Computed values

According to rVV10, a 2D sheet of MnCa2Br6 in C2/m (layer count 1) has a formation energy of -1.82 eV per atom. At the DFT-r2SCAN level, the (11-20) facet of dilithium sulfide (Li2S) in P6_3/mmc (thickness t = 9.7 Å) shows an electron affinity (EA) of 1.49 eV. According to DFT-PBEsol, a Ru atom occupying an Ir lattice site in Al2PtCo2IrMn2 in P-4m2 (1 in every 4 substituted) has an a of 4.149 angstrom, a c lattice constant of 5.858 angstrom, a mean dopant–neighbour distance over the 8 closest atoms of 2.514 angstrom and a ΔV_atom/V_atom of -0.378 %. According to DFT-r2SCAN, Ga5Sb3Se3 in Pmm2 (remark: doubtful) has an average electron effective mass of 0.19 mₑ. According to DFT-PBEsol, the (110) surface of Sr2Zr3O8 in C2/m (11.2 Å film) has an electron affinity (EA) of 1.82 eV. At the r2SCAN+rVV10 level, TiRbSe2 (0 0 1) in C2/c (thickness t = 5.5 Å) shows a maximum site-projected spin moment of 0.804 Bohr magnetons. At the DFT-r2SCAN level, a neutral Pt-on-Si antisite in PtTiSi in P6_3mc (cell size N_atoms = 36) shows an average nearest-neighbor outward relaxation at the defect site of 0.020 angstrom and a displacement d_max of the most displaced host atom of 0.274 angstrom. According to PET-OMat-S (machine-learned potential), the (110) surface of half-Heusler ScNiSb in F-43m (12.8 Å film) has a γ_surf of 1.33 J m-2. According to DFT-PBEsol, In2MgSr3 in P4/mmm has an average volume per atom of 33.1 Å³ per atom. At the DFT-PBEsol level, MnCr5 in C2/m shows a softest optical mode frequency at q = 0 (negative if unstable) of 159.4 1/cm. According to PET-OMAD-S (machine-learned potential), a neutral missing Sn atom (site 1 of 3) in HgSn3Pb2S6 in P1 (36-atom cell, chemical potentials of the pure elements) has an energy of formation of 0.67 eV. According to DFT-PBEsol, an Al atom occupying a Pt lattice site (site 5 of 5) in CuPt14Ta in P4/mmm (doped with 7.14% aluminum) has a DOS near EF (about ±0.4 eV) of 0.840 states/eV per atom. According to DFT-r2SCAN, a (11-20) thin film of Al2Y4La (thickness: approx. 8 Å, indexing: ordered cell, substitution: Ga for outermost Al) has a work function of 3.38 eV. At the HSE12s level, Ir2RuW3 (1 0 1) in P4/mmm (thickness t = 5.4 Å) shows a work function of 4.64 eV. According to DFT-HSE06, a Sb atom occupying a Mg lattice site in chalcopyrite magnesium silicon arsenide (1 in every 16 substituted) (remark: doubtful: it includes the strain energy of another functional's geometry) has a substitution energy E_sub of 3.51 eV. According to DFT-PBEsol, the (001) surface of LuVO4 in P2/c (7.6 Å film) has a γ_surf of 0.59 J m-2. According to MACE-MPA-0 (machine-learned potential), a neutral missing In atom (next to 3 Gd and 6 Mg) in InGdMg in P-62m (27-atom cell, chemical potentials of the pure elements) has an energy of formation of 2.06 eV. According to HISS+SOC, GaPtMg2Sr in I4mm has a calculated electronic band gap of 0.00 eV. According to DFT-r2SCAN, In3Au4SbO8 in R-3m has an average electron effective mass of 1.06 mₑ. At the optPBE-vdW level, a Sb atom occupying a Se lattice site in Cd2Pb2S3Se in R-3m (1 in every 4 substituted) (remark: doubtful: it includes the strain energy of another functional's geometry) shows a substitution energy E_sub of 2.26 eV. According to DFT-r2SCAN, MgYCu in P-62m has an a of 7.469 angstrom, a c lattice constant of 3.968 angstrom, a crystal density of 4.593 g/cm3, an average nearest-neighbor distance of 2.834 angstrom and an average distance from Mg to its 12 nearest neighbors of 3.106 angstrom. Experiment gives MgYCu (P-62m) a = 7.445, c = 3.995 Å. According to r2SCAN+D3(BJ), a Ti atom occupying a Bi lattice site (next to 3 Bi) in Bi3Te2S in P-3m1 (1 in every 18 substituted) has an a of 4.315 angstrom, a c lattice constant of 23.35 angstrom, a mean dopant–neighbour distance over the 3 closest atoms of 2.911 angstrom and a ΔV_atom/V_atom of -2.218 %. According to DFT-HSE06, NiVLaP2 (1 0 0) in I-4m2 (thickness t = 7.6 Å) has an ionization potential of 4.02 eV. At the HISS level, a neutral Rh interstitial in ScRh3B in Pm-3m (35-atom cell) shows a DOS near EF (about ±0.4 eV) of 0.372 states/eV per atom.